| Crystal | Space group | Case | Theory | Atomic volume [A^3/atom] | observed |
|---|---|---|---|---|---|
| LiNbCl6 | R-3 | - | SevenNet-l3i5 (machine-learned potential) | 26.0 | - |
| triclinic C5H4N2O3S2 | P-1 | - | r2SCAN+D3(BJ) | 10.8 | volume 11.38 Å³/atom (293 K, diffraction) |
| CuSnSb2 | I-42d | at 3 GPa | GGA-PBEsol | 27.6 | - |
| monoclinic HfNbTe8Zr2 | C2/m | - | rev-vdW-DF2 | 28.7 | - |
| hexagonal Ge2Ni3Ti | P63/mmc | -1.6% uniaxial strain parallel to [0001] | SevenNet-0 (machine-learned potential) | 12.9 | - |
| Al3Te2Se2 | C2/m | +1.5% biaxial strain in the (100) plane | WC | 24.0 | - |
| orthorhombic P2W | Cmc21 | - | OFR2 | 14.7 | volume 14.64 Å³/atom (diffraction) |
| monoclinic AsPTa | P2/c | - | r²SCAN | 17.0 | - |
| trigonal AuBiPd2Sn | P3m1 | - | MACE-MPA-0 (machine-learned potential) | 23.9 | - |
| PbZnTe2 | R-3m | - | SevenNet-0 (machine-learned potential) | 29.4 | - |
| VTaSiC3 | P3m1 | -0.5% uniaxial strain along [1-100] | GGA-PBEsol | 11.8 | - |
| cubic Au4SnSr | F-43m | - | GGA-PBEsol | 20.8 | - |
| cubic KO3Ta | - | under biaxial strain of +1% in the (110) plane | HSE | 12.9 | unstrained KO3Ta (Pm-3m): volume 12.69 Å³/atom (298 K, diffraction) |
| huanzalaite (MgO4W) | - | under biaxial strain of +0.5% in the (001) plane | r²SCAN | 11.0 | unstrained MgO4W (P2/c): volume 10.98 Å³/atom (diffraction) |
| RhPt8 | I4/mmm | +1.5% uniaxial strain along [001] | r2SCAN+SOC | 15.2 | - |
| cubic LiO2 | Fm-3m | - | MACE-MPA-0 (machine-learned potential) | 10.1 | volume 8.59 Å³/atom (diffraction) |
| ScSi2 | P6/mmm | - | r2SCAN-L | 16.8 | volume 14.97 Å³/atom (diffraction) |
| CdSiN2 | I-42d | -2.4% biaxial strain in the (001) plane | HSE | 11.6 | - |
| monoclinic Ag3Ba2CuO4 | C2/m | under biaxial strain of +1.2% in the (001) plane | r²SCAN | 18.2 | - |
| trigonal OTi6 | P-31m | +2% uniaxial strain parallel to [0001] | CHGNet 0.3.0 (machine-learned potential) | 15.6 | unstrained OTi6 (P-31m): volume 15.43 Å³/atom (diffraction) |
| hexagonal Al3PtTi2 | P63/mmc | under biaxial strain of +3% in the (0001) plane | MACE-MPA-0 (machine-learned potential) | 16.5 | - |
| monoclinic HfSSe5Sn2 | Cm | - | r2SCAN+D3(BJ) | 25.6 | - |
| Ba3PtO4 | R-3c | - | GGA-PBEsol | 18.4 | - |
| orthorhombic Co2InSr2 | Immm | ferromagnetic (001) planes stacked antiferromagnetically | r2SCAN+rVV10 | 24.8 | - |